Calculated properties

Cu5S2Se2Te in R3m | PET-OMat-S (machine-learned potential) | shear modulus (Hill average): 9.58 GPa | Young's modulus (Hill average): 27.53 GPa | elastic constant C11: 81.55 GPa | elastic constant C12: 67.63 GPa | elastic constant C13: 61.70 GPa | elastic constant C33: 102.5 GPa
HfNbC₂ in Imma | MACE-MPA-0 (machine-learned potential) | shear modulus (Hill average): 195.2 GPa | Young's modulus (Hill average): 482.1 GPa | highest zone-centre vibration of the computed cell: 717.6 cm⁻¹ | energy relative to the P4/mmm order: -5.508 meV/atom | Poisson's ratio (Hill average): 0.235 | longitudinal speed of sound in a polycrystal: 7.406 km/s
alpha-tin(II) oxide in P4/nmm | rev-vdW-DF2 | shear modulus (Hill average): 24.39 GPa | Young's modulus (Hill average): 60.67 GPa | elastic constant C11: 93.76 GPa | elastic constant C12: 83.93 GPa | elastic constant C13: 14.38 GPa
FePt₃Ni₂ in P2/m | EAM (force field) | shear modulus (Hill average): 54.70 GPa | Young's modulus (Hill average): 151.1 GPa | Poisson's ratio (Hill average): 0.381 | longitudinal speed of sound in a polycrystal: 4.150 km/s | transverse speed of sound in a polycrystal: 1.817 km/s | elastic Debye temperature: 262.0 K
ordered Ge₀.₂Si₀.₈ in C2/m | DFT (PBEsol) | shear modulus (Hill average): 59.60 GPa | Young's modulus (Hill average): 146.1 GPa | Poisson's ratio (Hill average): 0.226 | Vickers hardness (empirical estimate): 8.999 GPa | longitudinal speed of sound in a polycrystal: 7.497 km/s [measured: Ge0.2Si0.8 (alloy, Fd-3m): Young's modulus = 141 GPa (polycrystal, n-type, spark plasma sintered, nanoindentation), Poisson's ratio = 0.235 (polycrystal, n-type, ball milled and hot pressed), nanoindentation hardness = 13.7 GPa (polycrystal, n-type, spark plasma sintered)]
cubic strontium chromite | PET-OMat-S (machine-learned potential) | shear modulus (Hill average): 70.02 GPa | Young's modulus (Hill average): 182.3 GPa | Poisson's ratio (Hill average): 0.301 | longitudinal speed of sound in a polycrystal: 6.775 km/s | transverse speed of sound in a polycrystal: 3.612 km/s | elastic Debye temperature: 530.6 K
Mg₂CdZn₂S₅ in Imm2 | MACE-MPA-0 (machine-learned potential) | shear modulus (Hill average): 22.36 GPa | Young's modulus (Hill average): 59.67 GPa | Poisson's ratio (Hill average): 0.335 | longitudinal speed of sound in a polycrystal: 5.194 km/s | transverse speed of sound in a polycrystal: 2.590 km/s | elastic Debye temperature: 306.3 K
SrMgFeH₆ in F4̄3m | DFT (PBEsol) | shear modulus (Hill average): 22.60 GPa | Young's modulus (Hill average): 60.68 GPa | elastic constant C11: 135.7 GPa | elastic constant C12: 28.39 GPa | elastic constant C44: 11.54 GPa
LuYCo₄ in F4̄3m | PET-OMat-S (machine-learned potential) | shear modulus (Hill average): 28.62 GPa | Young's modulus (Hill average): 78.45 GPa | elastic constant C11: 133.3 GPa | elastic constant C12: 84.54 GPa | elastic constant C44: 31.88 GPa
In₅AlAs₆ in Cm | MACE-MPA-0 (machine-learned potential) | shear modulus (Hill average): 22.22 GPa | Young's modulus (Hill average): 58.76 GPa | Poisson's ratio (Hill average): 0.323 | Vickers hardness (empirical estimate): 3.355 GPa | longitudinal speed of sound in a polycrystal: 4.080 km/s | transverse speed of sound in a polycrystal: 2.088 km/s
rhombohedral graphite (C) in R-3m, started as C2/m | r2SCAN+rVV10 | shear modulus (Hill average): 122.0 GPa | Young's modulus (Hill average): 294.1 GPa | energy relative to the diamond structure: -67.25 meV/atom | Poisson's ratio (Hill average): 0.205 [measured: C (diamond, Fd-3m): shear modulus = 535 GPa (Voigt-Reuss-Hill average), Young's modulus = 1200 GPa (natural diamond), Poisson's ratio = 0.07 (indenter)]
rock-salt lithium bromide in Fm3̄m | PET-MAD-S 1.6 (machine-learned potential) | shear modulus (Hill average): 18.67 GPa | Young's modulus (Hill average): 45.73 GPa | elastic constant C11: 49.34 GPa | elastic constant C12: 16.82 GPa | elastic constant C44: 20.48 GPa | Poisson's ratio (Hill average): 0.225 [measured: shear modulus = 15.06 GPa (rock salt, 295 K, Hill average of single-crystal elastic constants, ultrasonic pulse), Young's modulus = 37.67 GPa (NaCl structure, polycrystal, 298 K, Voigt-Reuss-Hill average of single-crystal constants, from single-crystal elastic constants), C11 = 39.4 GPa (300 K), C12 = 18.7 GPa (NaCl structure, single crystal, 298 K, adiabatic, ultrasonic), C44 = 18.85 GPa (300 K), Poisson's ratio = 0.256 (298 K, isotropic value quoted from compiled elastic data)]
ordered In₀.₅Ga₀.₅N in P3m1 | DFT (PBE) | shear modulus (Hill average): 69.60 GPa | Young's modulus (Hill average): 179.1 GPa | elastic constant C11: 233.7 GPa | elastic constant C12: 94.57 GPa | elastic constant C13: 79.81 GPa
PbGeSiN₄ in Pm | PET-OMAD-S+D3(BJ) (machine-learned potential) | shear modulus (Hill average): 58.10 GPa | Young's modulus (Hill average): 153.9 GPa | Poisson's ratio (Hill average): 0.324 | longitudinal speed of sound in a polycrystal: 5.708 km/s | transverse speed of sound in a polycrystal: 2.912 km/s | elastic Debye temperature: 417.4 K
MgAgAs-type LuNiSb | PET-OMat-S+D3(BJ) (machine-learned potential) | shear modulus (Hill average): 71.32 GPa | Young's modulus (Hill average): 174.1 GPa | elastic constant C11: 215.1 GPa | elastic constant C12: 47.96 GPa | elastic constant C44: 64.15 GPa | Poisson's ratio (Hill average): 0.220
TiWCN in Pmm2 | PET-MAD-S 1.6 (machine-learned potential) | shear modulus (Hill average): 221.7 GPa | Young's modulus (Hill average): 526.6 GPa | Poisson's ratio (Hill average): 0.188 | longitudinal speed of sound in a polycrystal: 7.413 km/s | transverse speed of sound in a polycrystal: 4.597 km/s | elastic Debye temperature: 695.8 K
LiCaGaAs2 in P3m1 | DFT (PBE) (remark: doubtful) | shear modulus (Hill average): 28.77 GPa | Young's modulus (Hill average): 70.76 GPa | elastic constant C11: 86.86 GPa | elastic constant C12: 28.31 GPa | elastic constant C13: 23.83 GPa | elastic constant C33: 70.20 GPa
Co3PdPt3 in R3 | EAM (force field) | shear modulus (Hill average): 66.55 GPa | Young's modulus (Hill average): 183.1 GPa | elastic constant C11: 356.2 GPa | elastic constant C12: 201.6 GPa | elastic constant C13: 181.5 GPa | elastic constant C33: 370.8 GPa
Zr₄AlN₃ in P6₃/mmc | SevenNet-l3i5 (machine-learned potential) | shear modulus (Hill average): 77.33 GPa | Young's modulus (Hill average): 204.1 GPa | elastic constant C11: 296.4 GPa | elastic constant C12: 136.3 GPa | elastic constant C13: 134.8 GPa | elastic constant C33: 293.5 GPa
Zr2InBiTe2 in P-4m2 | MACE-MPA-0 (machine-learned potential) | shear modulus (Hill average): 38.11 GPa | Young's modulus (Hill average): 99.27 GPa | elastic constant C11: 111.4 GPa | elastic constant C12: 83.74 GPa | elastic constant C13: 50.82 GPa | elastic constant C33: 161.4 GPa
FePtPdNi in Pmmm | SevenNet-l3i5 (machine-learned potential) | shear modulus (Hill average): 60.15 GPa | Young's modulus (Hill average): 161.6 GPa
ordered Ga₀.₂Al₀.₈As in Cm | GFN1-xTB (tight binding) | shear modulus (Hill average): 28.31 GPa | Young's modulus (Hill average): 74.08 GPa | Poisson's ratio (Hill average): 0.309 | Vickers hardness (empirical estimate): 4.274 GPa | longitudinal speed of sound in a polycrystal: 4.969 km/s | transverse speed of sound in a polycrystal: 2.614 km/s
YScAlN3 in P3m1 | PET-OMat-S+D3(BJ) (machine-learned potential) | shear modulus (Hill average): 119.5 GPa | Young's modulus (Hill average): 298.7 GPa | elastic constant C11: 364.6 GPa | elastic constant C12: 134.6 GPa | elastic constant C13: 94.45 GPa | elastic constant C33: 416.2 GPa
Hf3Cu4As2 in P-62m | PET-OMAD-S (machine-learned potential) | shear modulus (Hill average): 56.13 GPa | Young's modulus (Hill average): 148.9 GPa | elastic constant C11: 200.8 GPa | elastic constant C12: 97.50 GPa | elastic constant C13: 124.7 GPa | elastic constant C33: 191.4 GPa
In₃Ga₂ScN₆ in P3m1 | PET-OMAD-S (machine-learned potential) | shear modulus (Hill average): 56.24 GPa | Young's modulus (Hill average): 149.2 GPa | elastic constant C11: 224.2 GPa | elastic constant C12: 107.7 GPa | elastic constant C13: 93.78 GPa | elastic constant C33: 252.6 GPa
Ta5W3 in Im-3m | PET-OMat-S (machine-learned potential) | shear modulus (Hill average): 49.92 GPa | Young's modulus (Hill average): 139.2 GPa | elastic constant C11: 297.8 GPa | elastic constant C12: 180.7 GPa | elastic constant C44: 44.86 GPa
ordered HgS₀.₅Se₀.₅ in Cm | MACE-MPA-0 (machine-learned potential) | shear modulus (Hill average): 13.03 GPa | Young's modulus (Hill average): 35.51 GPa | Poisson's ratio (Hill average): 0.362 | longitudinal speed of sound in a polycrystal: 2.872 km/s | transverse speed of sound in a polycrystal: 1.335 km/s | elastic Debye temperature: 145.5 K
InBAl2As4 in Pm | PET-MAD-S 1.6 (machine-learned potential) | shear modulus (Hill average): 45.12 GPa | Young's modulus (Hill average): 112.3 GPa
BiRuO₃ in R3c | SevenNet-l3i5 (machine-learned potential) | shear modulus (Hill average): 39.62 GPa | Young's modulus (Hill average): 108.5 GPa | elastic constant C11: 235.3 GPa | elastic constant C12: 165.5 GPa | elastic constant C13: 113.0 GPa | elastic constant C33: 124.8 GPa
B₃AsSb₂ in P3m1 | DFT (PBEsol) | shear modulus (Hill average): 97.30 GPa | Young's modulus (Hill average): 227.3 GPa | elastic constant C11: 254.9 GPa | elastic constant C12: 51.61 GPa | elastic constant C13: 28.73 GPa
ordered CsI₀.₅Br₀.₅ in P4/mmm | DFT (PBE) | shear modulus (Hill average): 5.62 GPa | Young's modulus (Hill average): 14.39 GPa | elastic constant C11: 23.80 GPa | elastic constant C12: 4.28 GPa | elastic constant C13: 4.53 GPa
PbTiI₆ in R3 | PET-OMat-S+D3(BJ) (machine-learned potential) | shear modulus (Hill average): 6.73 GPa | Young's modulus (Hill average): 16.99 GPa | elastic constant C11: 22.60 GPa | elastic constant C12: 8.42 GPa | elastic constant C13: 6.45 GPa | elastic constant C33: 20.03 GPa